First-principles data

Mn$_2$FeOsSi$_8$ (I4/mmm); HSE06; calculated band gap 0.00 eV
BaNbNO$_2$ (P4mm); HSE06; calculated band gap 2.86 eV; vs observed: BaNbNO2 (alloy, Pm-3m): band gap = 1.7 eV
TiRuAu$_2$ (P4/mmm); HSE06; calculated band gap 0.00 eV
LiSrAs (P4/nmm); HSE06; calculated band gap 1.47 eV
Zr$_3$Pd$_4$BiAs$_3$ (I222); GW (G0W0@r²SCAN); calculated band gap 0.91 eV
HgGa$_4$P$_4$Te (R3m), -3.6% biaxial strain in the (0001) plane; OFR2; calculated band gap 0.00 eV
LuIr (P6$_3$/mmc), -1.2% uniaxial strain along [0001]; HSE12s; calculated band gap 0.00 eV
CdAl$_4$As$_4$S (R3m); PBEsol; calculated band gap 1.44 eV